DFT results

We ran EAM (force field) on Ta₅Au [#12] (remark: doubtful: it relaxed to a cell whose proportions differ from the given one's by over 8%) and found that its bulk modulus is 171 GPa.
When CO2 (Pa-3) is measured, the bulk modulus is 8 GPa (from measured speeds of sound). When carbon dioxide phase I is calculated with vdW-DF-cx, the bulk modulus is 11 GPa.
We ran SevenNet-l3i5 (machine-learned potential) on K₂PdF₃I [#38] and found that its bulk modulus is 19 GPa.
In the lab, NiSi (Pnma) shows a bulk modulus of 165 GPa (powder, 300 K, synchrotron X-ray diffraction in a diamond anvil cell). When nickel monosilicide (NiSi) [#123] is calculated with PBEsol, the bulk modulus is 196 GPa.
When V₄GaC₂As [#187] is calculated with r2SCAN, the bulk modulus is 197 GPa.
We ran PET-OMat-S (machine-learned potential) on Fe₆GaTl [#123] and found that its bulk modulus is 121 GPa.
When TiMnPt₂ [#123] is calculated with PBEsol, the bulk modulus is 205 GPa.
We ran PBEsol on Co3Cu3Sn2 [Pmmm] and found that its bulk modulus is 168 GPa.
When Mg₃CdGeO₆ [#160] is calculated with PET-OMat-S (machine-learned potential), the bulk modulus is 110 GPa.
We ran r2SCAN on ordered Hf₀.₅Ti₁.₅P [#107] and found that its bulk modulus is 162 GPa.
When Nb₂TaVGe₂ [#71] is calculated with MACE-MPA-0 (machine-learned potential), the bulk modulus is 175 GPa.
When Pd₇Hg [#225] is calculated with PBEsol, the bulk modulus is 189 GPa.
When LiO2I [Cmcm] is calculated with LDA (remark: doubtful: it relaxed to a cell whose proportions differ from the given one's by over 8%), the bulk modulus is 58 GPa.
We ran PBEsol on Li₂SrGeSe₄ [#121] and found that its bulk modulus is 37 GPa.
We ran PET-OMat-S (machine-learned potential) on Pb₂Sn₂MgSe₅ [#160] and found that its bulk modulus is 47 GPa.
When YAuPb [#194] is calculated with SevenNet-0 (machine-learned potential) (remark: doubtful: it relaxed to a cell whose proportions differ from the given one's by over 8%), the bulk modulus is 71 GPa.